According to HSE06@PBE, the (11-20) surface of AlBN2 (R3m) (5.7 Å film) has an electron affinity of 2.3 eV. At the DFT-PBE level, the (110) surface plane of chalcopyrite cadmium germanium arsenide (I-42d) (16.8-Å-thick slab) shows an electron affinity of 4.4 eV. At the DFT (LDA) level, a sheet of HfZrSeS3O2 (remark: doubtful) shows an electron affinity of 4.4 eV. According to DFT-HSE06, the (100) surface plane of ordered Sc0.75Ga0.25N (I4/mmm) (9.0-Å-thick slab) has an electron affinity of 2.3 eV. According to PBE0@PBE, a two-dimensional structure of alpha-germanium selenide (Pnma) (1 layer thick) has an electron affinity of 2.9 eV. Measurements on GeSe (Pnma) find an electron affinity of 4.27 eV (ionisation energy less the band gap). According to PBE+D3, the (11-20) surface plane of ordered In0.8Ga0.2P0.4As0.6 (R3m) (8.4-Å-thick slab) has an electron affinity of 3.9 eV. At the HSE06@PBE level, a two-dimensional structure of beryllium chloride (P-3m1) (2L) shows an electron affinity of 1.2 eV. According to DFT-PBE, the (100) surface plane of rutile (titanium dioxide) (7.0-Å-thick slab) has an electron affinity of 5.7 eV. In experiments on TiO2 (rutile, P42/mnm), the electron affinity is 4 eV (single crystal, vacuum-reduced n-type, derived using Au work function 4.9 eV, Au Schottky barrier height). According to DFT-PBEsol, a two-dimensional structure of TiZrSnS6 has an electron affinity of 5.6 eV. According to DFT-r2SCAN, a two-dimensional structure of Bi2InSbS2Te4 (remark: doubtful) has an electron affinity of 4.4 eV. According to DFT-HSE06, a two-dimensional structure of ordered Zr0.5Ti0.5Se0.5S2.5 (Pm) (1 layer thick) (remark: doubtful) has an electron affinity of 4.8 eV. At the DFT (LDA) level, the (010) surface plane of SnGeSi4 (Imm2) (H-passivated thin film, t = 4.0 Å) shows an electron affinity of 3.5 eV. According to TPSS, a sheet of SnSSe (C2/m) (2 layers) has an electron affinity of 5.3 eV. At the PBE+D3(BJ) level, a sheet of Sn2Ge2Se3S5 (remark: doubtful) shows an electron affinity of 5.8 eV. At the PW91 level, a two-dimensional structure of ordered Mg0.5Cd0.5I2 shows an electron affinity of 4.0 eV. According to DFT (LDA), the (010) surface plane of Na3In2CoO6 (C2/m) (4.7-Å-thick slab) has an electron affinity of 3.6 eV. According to DFT-PBEsol, the (100) surface plane of ordered Hf0.5Ti0.5O2 (C2/m) (5.1-Å-thick slab) has an electron affinity of 3.4 eV. According to optB86b-vdW, a two-dimensional structure of niobium oxide diiodide (C2) (1 layer thick) has an electron affinity of 4.5 eV. At the DFT (LDA) level, a two-dimensional structure of Sn3S2Se4 (R3) (1 layer thick) (remark: doubtful) shows an electron affinity of 5.8 eV. According to HSE06@PBE, the (11-20) surface plane of InGaAlAs3 (P3m1) (4.1-Å-thick slab) has an electron affinity of 3.4 eV. According to PBE+D3(BJ), a sheet of Hf2SnS3Se3 (Cm) (2 layers) has an electron affinity of 5.5 eV. At the HSE06@PBE level, Nb(Mo) in a sheet of zirconium molybdate (25% Nb doping) (remark: doubtful) shows an electron affinity of 7.6 eV. According to DFT-PBEsol, the (110) surface plane of aluminum antimonide (8.7-Å-thick slab) has an electron affinity of 4.2 eV. Experiment gives it an electron affinity of 3.65 eV (single crystal, (110) face, photoelectric threshold minus gap). At the DFT-PBE level, the (110) surface plane of ordered Sn0.5Ge0.5 (F-43m) (H-passivated thin film, t = 4.4 Å) shows an electron affinity of 3.5 eV. At the DFT (LDA) level, the (11-20) surface plane of ordered PbS0.5Se0.5 (R3m) (8.4-Å-thick slab) shows an electron affinity of 3.8 eV. According to DFT-r2SCAN, the (110) surface plane of zinc-blende Si0.5Ge0.5 (H-passivated thin film, t = 13.9 Å) has an electron affinity of 3.4 eV. At the revPBE level, the (100) surface plane of InAl2As3 (I-4m2) (8.2-Å-thick slab) shows an electron affinity of 3.9 eV. At the DFT-PBEsol level, the (100) surface plane of hafnium oxide (Pca2_1) (7.8-Å-thick slab) shows an electron affinity of 3.1 eV. In the lab, HfO2 (phase not stated) shows an electron affinity of 2.7 eV. According to LAK, the (100) surface plane of anhydrite II (calcium sulfate) (3.5-Å-thick slab) has an electron affinity of 1.7 eV. At the PBE+D4 level, the (001) surface plane of CdAs (Pbca) (12.2-Å-thick slab) shows an electron affinity of 4.0 eV. According to rev-vdW-DF2, a sheet of WMoSe3Te (C2/m) (2 layers) has an electron affinity of 3.9 eV. According to rev-vdW-DF2, a two-dimensional structure of ordered WS1.5Se0.5 (Cm) (2L) (remark: doubtful) has an electron affinity of 3.6 eV.